First-principles data

When a (010) slab of lapieite (CuNiSbS3) (slab thickness = 11.1 Å) is calculated with SOGGA, the calculated energy gap is 0.2 eV.
We ran HSE06 on a (110) slab of Sr2Pd2Zn3 in C2/m, no. 12 (slab thickness = 11.4 Å) and found that its calculated energy gap is 0.0 eV.
When a (0001) slab of 1T-Li2NiO2 (slab thickness = 14.8 Å) is calculated with LDA+U+SOC, the calculated energy gap is 2.4 eV.
When a (110)-oriented film of Mg2Rh (slab thickness of about 11 Å) is calculated with PBEsol, the calculated energy gap is 0.0 eV.
When Cd3Se2Te in Imm2, no. 44 is calculated with HSE06, the calculated energy gap is 1.3 eV.
When La3Ni2Au2 in P-1, no. 2 is calculated with PBEsol, the calculated energy gap is 0.0 eV.
We ran HSE12 on the (001) surface of FrAlPo2 in C2/c (12.3 Å film) and found that its calculated energy gap is 2.6 eV.
We ran HSEsol on a (110) slab of Ni3Te2Se4 in C2/m, no. 12 (slab thickness = 7.2 Å) and found that its calculated energy gap is 0.0 eV.
We ran vdW-DF3-opt1 on the (0001) surface of Au3Cu3Ga in P63/m (9.0 Å film) and found that its calculated energy gap is 0.0 eV.
When a (010) slab of BaCu2Se2 in Pnma, no. 62 (slab thickness = 8.3 Å) is calculated with HSE06, the calculated energy gap is 1.8 eV. When bulk BaCu2Se2 (Pnma) is measured, the band gap is 1.63 eV (diffuse reflectance).
We ran HSE06 on Fe5B2 in Cmmm and found that its calculated energy gap is 0.0 eV.
We ran r2SCAN on a (11-20) slab of CoPd2Ni4 in R3m, no. 160 (slab thickness = 6.4 Å) and found that its calculated energy gap is 0.0 eV.
When La4PtSeTeS in Imma, no. 74 is calculated with HSE06, the calculated energy gap is 0.0 eV.
When a (0001) slab of Ag3In in P6_3/mmc, no. 194 (slab thickness = 9.5 Å) is calculated with HSE06, the calculated energy gap is 0.0 eV.
We ran evGW0@r2SCAN on InGa2P2Sb in Cm, no. 8 and found that its calculated energy gap is 0.9 eV.
When Fr3RbCu4 in Pmmm, no. 47 is calculated with PBEsol, the calculated energy gap is 0.0 eV.
When a (11-20) slab of Ti4C3Bi in R-3m, no. 166 (slab thickness = 4.7 Å) is calculated with HSE06, the calculated energy gap is 0.0 eV.
We ran HSE12 on the (001) surface of K2UO4 in I4/mmm (6.6 Å film) and found that its calculated energy gap is 4.6 eV.
We ran HSE06 on a (110)-oriented film of WIr2Ga (t ≈ 10 Å, outermost Ga atoms replaced with In) and found that its calculated energy gap is 0.0 eV.
We ran HSEsol on a (10-10) slab of Y2MnGa3 in P6_3/mmc, no. 194 (slab thickness = 9.5 Å) and found that its calculated energy gap is 0.0 eV.
When the (010) surface of HfZr3N2 in Amm2 (11.4 Å film) is calculated with HSE06, the calculated energy gap is 0.0 eV.
When WTiO4 in Pmc2_1, no. 26 is calculated with HSE06, the calculated energy gap is 0.0 eV.
When InSbTe2S in Cm, no. 8 is calculated with LDA, the calculated energy gap is 0.0 eV.
When a (110) slab of MnNiSn in F-43m, no. 216 (slab thickness = 4.1 Å) is calculated with PBEsol+SOC, the calculated energy gap is 0.0 eV.